Simulation summary

When 1T-platinum ditelluride is calculated with DFT (PBEsol), the volume is 24.2 Å³ per atom. When PtTe2 (P-3m1) is measured, the volume is 24.43 Å³/atom (diffraction).
We ran DFT (LDA) on Ga6PAs5 (P3m1) and found that its hole mass (harmonic mean over directions) is 0.094 m_e.